At the GGA-PBEsol level, ordered In₀.₄Al₀.₆Sb in R3m, #160 shows a volume per atom of 31.2 Å^3/atom. As measured, MgF2 (P42/mnm) has a volume of 10.73 Å³/atom (diffraction). According to GGA-PBEsol, fluorite-type MgF₂ in Fm-3m, #225 has a volume per atom of 10.0 Å^3/atom. At the GGA-PBEsol level, MgCaO₂ in R-3m, #166 shows a volume per atom of 11.4 Å^3/atom. At the PET-MAD-S 1.6 (machine-learned potential) level, ZrInN₂ in P4/mmm, #123 shows a volume per atom of 12.5 Å^3/atom.